Task: estimate the PBE result for Ge2ZrTiO6 (space group I4mm).
Answer: mass per unit volume 4.492 g cm⁻³, average nearest-neighbour interatomic distance 1.961 Å, cell length a 5.438 Å and average of the 4 shortest interatomic distances from the Ge site 2.242 Å

Q: What does PBEsol give for PbB₂GeO₆ (space group R3̄)?
A: The Θ_D (elastic) is 464.7 K.

Q: What does GW (G₀W₀@PBE) give for KBiF4 (space group R-3m)?
A: The calculated lowest direct bandgap is 7.298 eV.

Task: estimate the LDA result for Sn₂CdMgO₄ (space group P4mm).
Answer: mean atomic volume 13.5 Å^3/atom

Task: estimate the PBEsol result for CdZn3Se4 (space group P-43m).
Answer: mass per unit volume 5.441 g cm⁻³, average nearest-neighbour interatomic distance 2.475 Å, cell length a 5.755 Å and average of the 4 shortest interatomic distances from the Se site 2.494 Å

Task: estimate the MACE-MPA-0 (machine-learned potential) result for Pb4C3Ge (space group P-43m).
Answer: formation enthalpy 1.19 eV/atom

Q: What does SevenNet-0 (machine-learned potential) give for VTa2NbO8 (space group Cmm2) (+2% biaxial strain in the (001) plane, other dimensions held)?
A: The ΔE vs. the undeformed cell is 11.71 meV/atom and the average in-plane stress (tensile positive) is 7.338 GPa.

As measured, Sr3P2O8 (R-3m) has a formation enthalpy of -3.293 eV/atom (298 K).
Q: What does PBE give for palmierite-type Sr₃P₂O₈ (remark: doubtful: it includes the strain energy of another functional's geometry)?
A: The formation enthalpy is -2.90 eV/atom.

When LaCuO2 (3-layer polytype, R-3m) is measured, the highest zone-centre phonon is 652 cm⁻¹ (powder, Raman).
Task: estimate the SevenNet-0+D3(BJ) (machine-learned potential) result for LaCuO₂ (space group R3̄m) (remark: doubtful: it relaxed to a cell whose proportions differ from the given one's by over 8%; without LO-TO splitting).
Answer: highest phonon wavenumber at q = 0 (without LO–TO splitting) 371 cm-1

Task: estimate the rSCAN result for ScSb₃SeTe₅ (space group Cm).
Answer: calculated VBM–CBM gap 0.48 eV

Q: What does PET-MAD-S 1.6 (machine-learned potential) give for SnGaAg₆ (space group Pmm2)?
A: The Voigt–Reuss–Hill shear modulus is 22.79 GPa and the Hill-averaged Young's modulus is 62.32 GPa.

Task: estimate the GFN1-xTB (tight binding) result for GeSi₇ (space group Amm2) (pressurized to 1.5 GPa).
Answer: calculated lowest direct bandgap 0.391 eV

Q: What does r2SCAN give for fcc gold?
A: The average DOS within approximately ±0.2 eV of the Fermi level is 0.263 states/eV per atom and the average v_F is 14.47 10⁵ m/s.

Task: estimate the r2SCAN result for Zn₂RbBO₃Cl₂ (space group R32).
Answer: reciprocal of the direction-averaged inverse hole effective mass 1.996 m_e

Task: estimate the PBEsol result for Cu₂LiNaS₂ (space group Immm).
Answer: mean atomic volume 22.1 Å^3/atom

Q: What does PBEsol give for NbTaLi₂O₆ (space group R3̄) (+1.2% (0001) biaxial strain)?
A: The ΔE vs. the undeformed cell is 2.009 meV/atom and the average in-plane stress (tensile positive) is 2.867 GPa.

Task: estimate the PBEsol+D3 result for a 2D form of Zn₂PBr (uniaxial strain ε_xx = +1.5%, x ∥ shortest lattice vector).
Answer: ΔE vs. the undeformed cell 1.304 meV/atom and in-plane uniaxial stress (+ tensile, − compressive) 0.818 N/m

Task: estimate the rev-vdW-DF2 result for NbMoSSe3 (space group P3m1).
Answer: mean atomic volume 20.6 Å^3/atom

Task: estimate the rigid-ion Morse (force field) result for Ti₂ZrSr₃O₉ (space group Cmmm) (-0.75% (001) biaxial strain).
Answer: ΔE vs. the undeformed cell 1.584 meV/atom and average in-plane stress (tensile positive) -2.676 GPa

Q: What does PBEsol give for NaInO (space group P4/mmm)?
A: The single-crystal elastic constant C33 is 234.1 GPa, the single-crystal elastic constant C44 is 37.57 GPa, the polycrystalline Poisson's ratio ν (Hill average) is 0.209, the polycrystalline P-wave velocity is 4.482 km/s, the S-wave velocity of the polycrystalline material is 2.718 km/s and the Θ_D (elastic) is 350.6 K.

Task: estimate the rigid-ion Morse (force field) result for Sn2GeSiO8 (space group P2/m) (+2.25% biaxial strain in the (001) plane, other dimensions held).
Answer: ΔE vs. the undeformed cell 18.07 meV/atom and average in-plane stress (tensile positive) 11.79 GPa

Q: What does PBE give for SnSi₃O₈ (space group R3m)?
A: The reciprocal of the direction-averaged inverse hole effective mass is 2.165 m_e.

Measurements on Ge (Fd-3m) find a volume of 22.64 Å³/atom (298 K, diffraction).
Task: estimate the WC result for germanium-I.
Answer: mean atomic volume 23.0 Å^3/atom

Task: estimate the PBE0 result for Al₂GaScN₄ (space group P4̄2m).
Answer: calculated VBM–CBM gap 5.08 eV

Task: estimate the PBE+D3(BJ) result for yttrium(III) selenide (space group R3̄m).
Answer: formation enthalpy -1.85 eV/atom

Q: What does PBEsol give for Al3Ta3N8 (space group Pm) (-0.75% biaxial strain in the (001) plane)?
A: The ΔE vs. the undeformed cell is 1.110 meV/atom and the average in-plane stress (tensile positive) is -1.704 GPa.

Task: estimate the PBEsol result for CdZnSe2 (space group P3m1) (+0.5% biaxial strain in the (0001) plane).
Answer: mean atomic volume 25.4 Å^3/atom

Q: What does LDA give for ZrCdN₂ (space group R3̄m) (fixed SrZrN₂ cell)?
A: The calculated VBM–CBM gap is 0.46 eV.

Experiment gives MgGeO3 (R-3) a bulk modulus of 187 GPa (ilmenite, cubic-anvil XRD).
Q: What does LDA give for ilmenite-type magnesium metagermanate?
A: The bulk modulus B_0 is 191 GPa.

Q: What does Stillinger-Weber (force field) give for CdHg2Zn2S5 (space group Imm2)?
A: The bulk modulus B_0 is 73 GPa.

Q: What does PBE+D3(BJ) give for GaB5N4P2 (space group Cm) (at 2 GPa)?
A: The cell length a is 14.73 Å, the lattice parameter b is 2.799 Å, the length of lattice vector c is 8.502 Å, the mass per unit volume is 2.927 g cm⁻³, the average nearest-neighbour interatomic distance is 1.567 Å and the shortest Ga–neighbor distance in the first coordination shell is 1.823 Å.

Task: estimate the B3LYP result for PbHfSr₂O₆ (space group Fm3̄m).
Answer: calculated VBM–CBM gap 4.56 eV